DFT results

Formula, Symmetry, Theory, Average volume per atom [Å3/atom], observed
AgY₂, P4/mmm, r²SCAN, 27.1, -
ordered CaAuAs₀.₅P₀.₅, C2/m, r²SCAN, 21.6, -
AgSe, C2/m, rVV10, 22.8, -
LaRu₂Zn₃, P6/mmm, SevenNet-l3i5 (machine-learned potential), 17.6, -
IrO₂, P4₂/mnm, mBEEF, 10.5, volume 10.68 Å³/atom (diffraction)
ordered Rb₀.₆Na₀.₄I, Immm, r²SCAN, 41.8, -
HfPdGe, F4̄3m, vdW-DF2, 20.9, -
YHfCu₂, P4/mmm, MS-B86bl, 18.8, -